Within r2SCAN, BaTaS3 (P63/mmc) is found to have a ΔHf of -1.75 eV per atom.
HgPb2 (I4/mmm) was studied in linear response in PBEsol, where its electron-phonon interaction constant λ equals 1.05.
Within r²SCAN with spin-orbit coupling, Pd2Bi2Sb (R3m) is found to have a r2SCAN mean spin splitting at EF of 189 meV.
ZrSeS2 (Pm) was studied in r²SCAN+rVV10, where its splitting between the top two valence bands at the VBM equals 0.33 eV, its smallest vertical gap to the next band up among states near the conduction band edge equals 0.60 eV, its minimum VB1–VB2 splitting over states near the VBM equals 0.21 eV and its average in-plane me* equals 0.21 m_e.
K2NiSe2 (Immm) was studied in r²SCAN+rVV10, where its magnetic moment per atom equals 0.00 μB/atom.
Within r2SCAN, HgZn3S4 (I-42m) is found to have a ΔHf of -0.78 eV per atom.
Within r²SCAN+rVV10, Li2MgSnTe4 (I-4) is found to have a V/N of 32.5 A^3/atom.
ScAu4 (I4/m) was studied in r2SCAN, where its density equals 15.63 g cm⁻³, its formation energy with respect to competing phases equals -37 meV per atom, its cohesive energy (E_coh) equals 4.10 eV per atom and its total DOS at the Fermi energy equals 0.28 per eV per atom.
Within PBEsol, LiBa4Ta3O12 (R3m) is found to have a ΔHf of -3.02 eV per atom.
rhombohedral La2NiMnO6 (R-3) was studied in r²SCAN+U, where its lowest q = 0 optical vibrational frequency among the two magnetically ordered states equals 44 cm-1 and its spin-phonon frequency shift Δω at Γ equals 16 cm-1.
Within Boltzmann equation in PET-MAD, on a structure that the potential relaxed and DFT didn't, KTlSnTe5 (I4/mcm) (temperature: 300) is found to have an off-diagonal share of the lattice thermal conductivity at 300 K in an MLIP-based BTE calculation of 24 %, a four-phonon scattering rate normalized to the total rate for heat-carrying phonons at 300 K (BTE with MLP force constants) of 13 % and a phonon MFP at 50% of cumulative κL at 300 K from the Boltzmann transport equation with an MLIP of 6.5 nm.
Within r2SCAN, calcium metagermanate (R-3c) is found to have a V/N of 10.4 A^3/atom. In the lab, CaGeO3 (Pnma) shows a volume of 10.32 Å³/atom (diffraction).
Within r²SCAN, for the best-conducting or the mean polarisation, AlB2-type CaGa2 is found to have a lowest plasmon energy (best-conducting or mean polarization) of 13.06 eV.
Within r2SCAN, AcNi2Bi2 (P4/nmm) is found to have a V/N of 23.0 A^3/atom.
CaMgBr4 (R-3m) was studied in r²SCAN+rVV10, where its density equals 3.64 g cm⁻³, its formation energy with respect to competing phases equals 26 meV per atom and its cohesive energy (E_coh) equals 3.64 eV per atom.
Within r2SCAN, MnPd2Zn (I4/mmm) is found to have a root-mean-square band velocity at EF of 6.70 10⁵ m/s.
Within PBEsol, TlSe-type InGaTe2 (I4/mcm) (compare: elements) is found to have a PBEsol equilibrium volume of 28.46 A^3/atom and an E_f (PBEsol) of -0.265 eV per atom.
Within r²SCAN+rVV10, from the optical spectrum, PtBr2F (Immm) is found to have a plasma frequency of the Drude term of 3.43 eV.
Within r2SCAN, KNaCl2 (Imma) is found to have a magnetic moment per atom of 0.00 μB/atom.
Ba3Ag2Te4 (Cm) was studied in r²SCAN+rVV10, where its ΔHf equals -1.42 eV per atom.
Tl3InCl4 (R-3m) was studied in r²SCAN+rVV10, where its density equals 6.64 g cm⁻³, its formation energy with respect to competing phases equals 25 meV per atom and its cohesive energy (E_coh) equals 3.02 eV per atom.
AgH2F3 (Immm) was studied in r²SCAN+D4, where its ΔHf equals -1.47 eV per atom.
Ca2BCF3 (P4/nbm) was studied in r²SCAN+rVV10, where its ΔHf equals -2.91 eV per atom.
YCdSn (I4/mmm) was studied in r2SCAN, where its V/N equals 25.4 A^3/atom.